Crystal  Space group  System  Theory  Result  experiment
ZnAlAsSe  R3m  -  DFT-HSE06  theoretical band gap 2.48 eV  -
Cd15TcO8Te8  C2  -  DFT-HSE06  theoretical band gap 0.00 eV  -
In2SeS2  I4_1/amd  no spin  DFT-r2SCAN  density 4.83 g/cm³; cohesive energy 3.37 eV/atom  -
hafnium titanium oxide HfTi2O6  P4_2/mnm  (211) face  DFT-r2SCAN  surface energy 0.98 J/m²  -
AgIn24As7Se48  P1  -  r2SCAN+rVV10  volume 27.2 Å³ per atom  -
m-zirconia  -  -  QSGW with the vertex  band gap by QSGW with the vertex 6.26 eV; least direct gap by QSGW with the vertex 6.30 eV  band gap 5.5 eV, smallest direct gap 5.3 eV (monoclinic, electron energy loss spectroscopy)
calcium titanium oxide Ca6TiO8  Fm-3m  neutral O vacancy defect (Vac_O), O-rich  DFT-r2SCAN  defect formation energy 6.84 eV  -
Ag8CoSn3Te4S8  Fmm2  -  r2SCANh  net moment 0.13 μB per atom  -